BaV2O5(SeO3) (Pnma): calculated and measured properties

Band gap
- experiment: 2.13 eV (powder, UV-vis diffuse reflectance)
- calculated, B3LYP: 3.56 eV
- calculated, PBE+U: 2.03 eV
- calculated, optB88-vdW: 1.82 eV
- calculated, DFT (PBE): 1.85 eV
- calculated, DFT-LDA: 1.85 eV
- calculated, vdW-DF2: 1.73 eV
- calculated, r²SCAN0, on the r²SCAN structure: 4.20 eV
- calculated, GLLB-SC, on the r²SCAN structure: 3.15 eV
- calculated, r2SCAN meta-GGA: 2.13 eV
- calculated, HISS, on the r²SCAN structure: 3.88 eV
- calculated, PBE0: 4.07 eV
- calculated, AM05: 1.88 eV
- calculated, mTASK, on the r²SCAN structure: 2.60 eV
- calculated, DD-RSH-CAM with spin-orbit coupling: 4.65 eV

Volume
- experiment: 14.02 Å³/atom (296 K, diffraction)
- calculated, LAK: 14.38 Å³/atom
- calculated, PBE0: 14.43 Å³/atom
- calculated, r²SCAN+D3: 13.87 Å³/atom
- calculated, r2SCAN meta-GGA: 14.17 Å³/atom
- calculated, HSEsol: 13.76 Å³/atom
- calculated, optB88-vdW: 14.13 Å³/atom
- calculated, AM05: 14.4 Å³/atom
- calculated, HSE06+D3: 13.7 Å³/atom
- calculated, r²SCAN+D4: 13.93 Å³/atom
- calculated, HSE06 hybrid DFT: 14.47 Å³/atom
- calculated, DFT-LDA: 13.09 Å³/atom
- calculated, r²SCAN0: 13.97 Å³/atom
- calculated, DFT (PBE): 14.93 Å³/atom
- calculated, DFT (PBEsol): 13.93 Å³/atom